Calculations on NiTi [R-3m] with r2SCAN (remark: doubtful: it relaxed to a cell whose proportions differ from the given one's by over 8%) yield an average volume per atom of 13.8 Å3/atom. When NiTi (P21/m) is measured, the volume is 13.70 Å³/atom (diffraction).
Calculations on t-tellurium with r2SCAN+D3(BJ) yield an average volume per atom of 34.4 Å3/atom. Experiment gives it a volume of 33.94 Å³/atom (diffraction).
With PBE+SOC, we obtain for ordered Hf0.75Ti0.25O2 [No. 121] an average volume per atom of 11.2 Å3/atom.
Calculations on hexagonal cadmium telluride [No. 186] (-0.8% biaxial strain in the (0001) plane) with WC yield an average volume per atom of 34.1 Å3/atom. Experiment gives unstrained CdTe (F-43m) a volume of 34.01 Å³/atom (diffraction).
With PBEsol, we obtain for Cd2Zn6S7Se [No. 8] an average volume per atom of 20.9 Å3/atom.
With PBE, we obtain for ordered Ge0.5Si0.5O2 [No. 5] (at 12 GPa) an average volume per atom of 12.2 Å3/atom.
With PBEsol, we obtain for Li4C2PN3 [No. 38] (+2.4% uniaxial strain along [001]) an average volume per atom of 14.4 Å3/atom.
With PET-OMat-S+D3(BJ) (machine-learned potential), we obtain for LiCO2 [No. 14] an average volume per atom of 9.3 Å3/atom.